Calculated properties

lonsdaleite (C); LDA; single-crystal elastic constant C33 1384 GPa; single-crystal elastic constant C44 481.9 GPa; Poisson's ratio from the Hill-averaged bulk and shear moduli 0.072; H$_{V}$ (empirical estimate) 83.81 GPa; longitudinal acoustic velocity (polycrystalline average) 18.28 km s⁻¹; v$_{t}$ (polycrystal) 12.41 km s⁻¹ [lab value: C (diamond, Fd-3m): Poisson's ratio = 0.07 (298 K), hardness = 8000 kgf/mm², longitudinal speed of sound = 18000 m/s (average value), transverse speed of sound = 12300 m/s]
fluorite-type CoSi$_{2}$, +1.5% biaxial strain in the (001) plane, other dimensions held; GFN1-xTB (tight binding); strain energy 6.951 meV/atom; avg. in-plane stress (+ = tension) 4.996 GPa
Hf$_{3}$Zr$_{2}$N$_{5}$ in R$\bar{3}$m, -1% uniaxial strain along [1-100]; PET-OMAD-S (machine-learned potential); atomic volume 11.5 Å3/atom
Sr$_{2}$Cu$_{3}$InO$_{7}$ in Pmmm, +2% uniaxial strain along [001], other dimensions held; PET-MAD-S 1.6 (machine-learned potential); strain energy 2.660 meV/atom; σ (uniaxial, tension positive) 3.364 GPa
HfZrNb$_{2}$N$_{4}$ in Pmm2; SCAN (remark: doubtful: it includes the strain energy of another functional's geometry); formation energy per atom -1.55 eV atom⁻¹
Sr$_{2}$HfMnO$_{6}$ in P4/mmm, -3% uniaxial strain along [001]; GGA-PBEsol (remark: not the ground state; doubtful); density of electronic states g(E) within roughly 0.2 eV on either side of the Fermi level 0.211 states/eV per atom; spin polarization near E$_{F}$ 95.13 %
Ta$_{2}$NbSbO$_{10}$ in Pm, -1% uniaxial strain along [100]; GGA-PBE; strain energy 2.083 meV/atom; σ (uniaxial, tension positive) -4.817 GPa
Hg$_{2}$ClI in I4mm, +2% uniaxial strain along [110]; rev-vdW-DF2 (remark: without LO-TO splitting); highest phonon wavenumber at q = 0 (without LO–TO splitting) 233 cm-1
ScAlO$_{3}$ in R32; HSE; calculated minimum direct energy gap 6.389 eV
TiWN$_{2}$ in P$\bar{3}$m1, at 15 GPa; LAK; calculated E$_{g}$ 0.00 eV
PbZrO$_{3}$ in Amm2, -1.6% biaxial strain in the (010) plane; GGA-PBEsol; hole effective mass m$_{h}$* harmonically averaged over directions 0.536 mₑ; strain energy 5.577 meV/atom; avg. in-plane stress (+ = tension) -3.664 GPa
Cu2O in Pn-3m, +6.75% shear strain between [001] and [110]; rigid-ion Morse (force field); strain energy 3.769 meV/atom; shear component of the stress tensor 1.433 GPa
RbAu in Pm$\bar{3}$m, +1.5% biaxial strain in the (001) plane; HSE06@PBE; calculated E$_{g}$ 0.51 eV
Sb2SSeI2 in Pmn21; SevenNet-0+D3(BJ) (machine-learned potential); lowest q = 0 optical phonon frequency ν$_{opt}$ (minus sign if imaginary) 24.20 cm-1
ScIn$_{3}$O$_{6}$ in R3; PET-OMat-S (machine-learned potential); modulus of rigidity (Hill average) 63.29 GPa; E$_{Hill}$ 167.0 GPa; single-crystal elastic constant C11 265.7 GPa; single-crystal elastic constant C12 133.5 GPa; single-crystal elastic constant C13 103.3 GPa; single-crystal elastic constant C33 201.3 GPa
ZrHf$_{3}$O$_{8}$ in C222, -1% biaxial strain in the (010) plane; GGA-PBEsol; strain energy 2.597 meV/atom; avg. in-plane stress (+ = tension) -2.832 GPa
ScZnTlC$_{2}$ in P$\bar{4}$m2, at 20 GPa; GGA-PBE; relative volume variation -18.65 %
BaSrZr$_{2}$O$_{6}$ in P4/mmm, +0.8% uniaxial strain along [001]; rigid-ion Morse (force field); strain energy 1.018 meV/atom; σ (uniaxial, tension positive) 2.753 GPa
C$_{5}$Si$_{7}$ in P3m1; PW91 (remark: doubtful: it includes the strain energy of another functional's geometry); formation energy per atom 0.14 eV atom⁻¹
tr3-CaSi$_{2}$; r²SCAN; atomic volume 22.5 Å3/atom [lab value: CaSi2 (P-3m1): volume = 22.25 Å³/atom (diffraction)]
Hg$_{4}$Zn$_{4}$S$_{7}$Se in P3m1; PET-OMat-S (machine-learned potential); lowest q = 0 optical phonon frequency ν$_{opt}$ (minus sign if imaginary) 19.54 cm-1
GeTiO$_{4}$ in Pmmm; GGA-PBEsol; atomic volume 9.9 Å3/atom
Li$_{2}$NiIn in F$\bar{4}$3m, -1.2% biaxial strain in the (111) plane; GGA-PBEsol; density of electronic states g(E) within roughly 0.2 eV on either side of the Fermi level 0.453 states/eV per atom; average electron speed at the Fermi level 6.923 10⁵ m/s; strain energy 2.108 meV/atom; avg. in-plane stress (+ = tension) -1.798 GPa
MgB$_{2}$Br$_{8}$ in P$\bar{3}$m1; PBE+D3(BJ); atomic volume 30.2 Å3/atom
Fe$_{2}$CoPt in Cmcm; EAM (force field); compression modulus 241 GPa
Ba2ZrTiO6 in P4/mmm; HSE; calculated E$_{g}$ 3.70 eV [lab value: Ba2ZrTiO6 (alloy, Pm-3m): band gap = 3.3 eV (diffuse reflectance)]
BaSrHfSnO$_{6}$ in Pmmm; r²SCAN; longest O–neighbour distance in the first coordination sphere 2.067 Å
Cs6OI4 in R-3c; MACE-MPA-0 (machine-learned potential); formation energy per atom -1.54 eV atom⁻¹
stage-1 LiC$_{6}$, +1.5% biaxial strain in the (0001) plane; GGA-PBEsol; atomic volume 8.6 Å3/atom
PbGa$_{2}$O$_{4}$ in Cc; GLLB-SC (remark: doubtful); hole effective mass m$_{h}$* harmonically averaged over directions 2.344 mₑ
Sn2ScIn in Fm-3m; PET-OMAD-S (machine-learned potential) (remark: without LO-TO splitting); highest phonon wavenumber at q = 0 (without LO–TO splitting) 102 cm-1
Co$_{2}$SiGe in P4/mmm, -1% uniaxial strain along [110]; LDA; total magnetic moment per atom 0.19 μB/atom